When a neutral Ga vacancy defect in La6Ga2NO (space group Fm-3m, #225) (30-atom cell, from the pure elements) is calculated with r2SCAN+D3(BJ)-ATM (remark: doubtful: it includes the strain energy of another functional's geometry), the formation energy is 3.55 eV.
When the (010) facet of Ag2HgGeSeTe3 (space group Cm, #8) (4.4 Å film) is calculated with PBEsol, the electron affinity is 4.01 eV.
We ran r2SCAN-L on a neutral vanadium vacancy defect (site 1 of 2) in V4C2PS (space group P-6m2, #187) (32-atom cell) and found that its density of states within about 0.4 eV of the Fermi level is 0.555 states/eV per atom.
When RbTe (space group P-62m) is calculated with HSE06, the volume is 48.5 Å³/atom.
We ran N12 on neutral vanadium on the Cu site in VAu6Cu (space group Pmmm, #47) (32-atom cell, from the pure elements) (remark: doubtful: it includes the strain energy of another functional's geometry) and found that its formation energy is 0.98 eV.
We ran HSE06+D3(BJ) on S-site Cl in Sn2TeS6 (space group P-31m, #162) (1 in 18) and found that its calculated widest gap near the Fermi level is 1.351 eV and its calculated gap between filled and empty levels is 0.000 eV.
When Ga substituting for Al in Zr2Al2Si2C5 (space group R-3m) (12.5% Ga) is calculated with HSE06 (remark: doubtful: differences from other cells or methods may come from unequal k-meshes, smearings or other settings), the density of states within about 0.4 eV of the Fermi level is 0.109 states/eV per atom.
We ran PBEsol on the (11-20) facet of ordered Ga0.25Al0.75P0.75As0.25 (space group P3m1, #156) (3.9 Å film) and found that its electron affinity is 3.85 eV.
We ran r2SCAN+rVV10 on B substituting for C (next to 1 Nb and 5 Ti) in Ti3Nb2C4 (space group C2/m) (1 in 12) and found that its density of states within about 0.4 eV of the Fermi level is 0.330 states/eV per atom.
We ran rev-vdW-DF2 on Co-site Mn in Co3Si (space group P63/mmc, #194) (1 in 18) and found that its density of states within about 0.4 eV of the Fermi level is 1.248 states/eV per atom, its spin polarisation near the Fermi level is 0.25 %, its net spin moment of the cell is 2.623 μB and its largest spin moment on one atom is 1.987 μB.
When Cl-site F in Cs2NbClI5 (space group I4mm, #107) (1 in 4) is calculated with r²SCAN, the lattice constant a is 8.308 Å, the lattice constant c is 11.21 Å, the mean distance from the doped site to its nearest neighbour is 1.876 Å and the change in volume per atom is 0.437 %.
When Sc-site Ta in Sc2TiNbGe2 (space group P-4m2, #115) (1 in 8) is calculated with PBEsol, the density of states within about 0.4 eV of the Fermi level is 0.742 states/eV per atom.
When Sc-site Hf (15-fold site) in Sc2Ni12P7 (space group P-6, #174) (1 in 4) is calculated with PBEsol, the density of states within about 0.4 eV of the Fermi level is 0.518 states/eV per atom.
We ran PBEsol on Pd-site Au in PdGa5 (space group I4/mcm, #140) (1 in 4) (remark: doubtful) and found that its density of states within about 0.4 eV of the Fermi level is 0.235 states/eV per atom.
We ran PBEsol on ordered KNa1.5Li0.5NiO2 (space group C222, #21) and found that its bulk modulus is 45 GPa.
We ran r²SCAN on a neutral Pd vacancy defect in Pd2OCl2 (space group I41/amd, #141) (30-atom cell) and found that its net spin moment of the cell is 2 μB and its largest spin moment on one atom is 0.327 μB.
When neutral In on the P site (site 1 of 7) in ordered In0.375Ga0.625P0.875As0.125 (space group Pmm2, #25) (32-atom cell) is calculated with OFR2 (remark: doubtful), the net spin moment of the cell is 0.222 μB and the largest spin moment on one atom is 0.038 μB.
We ran HSE06 on the (100) facet of CeTiGe (space group P4/nmm, #129) (4.0 Å film) and found that its calculated band gap is 0.00 eV. When bulk CeTiGe (P4/nmm) is measured, the band gap is 0 eV (a metal, no gap).
When a neutral C vacancy defect in Sc8C3NS3 (space group R-3m, #166) (30-atom cell) is calculated with r2SCAN+D3(BJ), the density of states within about 0.4 eV of the Fermi level is 0.376 states/eV per atom.
When the (100) facet of MgNb2S4 (space group Pnnm, #58) (14.3 Å film) is calculated with MACE-MPA-0 (machine-learned potential), the surface energy is 1.23 J/m2.
We ran HSE06 on neutral Ta on the Ti site in ordered TiTa2.5Nb0.5 (space group I4/mmm, #139) (32-atom cell) and found that its density of states within about 0.4 eV of the Fermi level is 1.194 states/eV per atom.
When Ti3IrCo2 (space group P-3m1, #164) is calculated with r²SCAN, the volume is 14.0 Å³/atom.
When S-site Cl in AgHS (space group Aem2, #39) (1 in 8) is calculated with HSE06+D3(BJ), the calculated widest gap near the Fermi level is 1.778 eV and the calculated gap between filled and empty levels is 0.000 eV.
When Cs4Cu2SbBi (space group Amm2, #38) is calculated with MACE-MPA-0 (machine-learned potential), the formation energy is -0.24 eV/atom.
When N-site Se in Ti3InN (space group R-3m, #166) (1 in 7) is calculated with r²SCAN (remark: doubtful: the moment doesn't fit the electron count, so bands are partly filled on this k-mesh), the net spin moment of the cell is 3.507 μB and the largest spin moment on one atom is 0.467 μB.
When a neutral native Cd interstitial in ordered CdSe0.2Te0.8 (space group I-4m2, #119) (30-atom cell, from the pure elements) is calculated with PBEsol (remark: doubtful: it relaxed to a cell whose proportions differ from the given one's by over 8%), the formation energy is 1.67 eV.
We ran rev-vdW-DF2 on the (101) facet of Ti3WIr2 (space group P4/mmm, #123) (8.8 Å film) and found that its density of states within about 0.2 eV of the Fermi level is 0.982 states/eV per atom.
We ran PBEsol on P substituting for S (site 2 of 2) in SrCa5S6 (space group C2/m) (1 in 24) and found that its net spin moment of the cell is 1 μB.
When the (11-20) facet of delafossite SmCuO2 (3.6 Å film) is calculated with PBEsol+SOC, the largest spin moment on one atom is 5.042 μB and the largest orbital moment on one atom, in size is 1.959 μB.
When a neutral N vacancy defect (site 3 of 6) in ordered Sc0.5In0.375Al0.125N (space group Pmm2, #25) (32-atom cell) is calculated with LMBJ (remark: doubtful), the net spin moment of the cell is 0.378 μB and the largest spin moment on one atom is 0.077 μB.
When Ag substituting for Si in B20 CoSi (space group P213) (1 in 16) is calculated with r2SCAN+rVV10 (remark: doubtful: the moment doesn't fit the electron count, so bands are partly filled on this k-mesh), the net spin moment of the cell is 4.552 μB and the largest spin moment on one atom is 0.601 μB.
When Pt5Se9Te (space group Cm) is calculated with BEEF-vdW, the density of states within about 0.4 eV of the Fermi level is 0.294 states/eV per atom.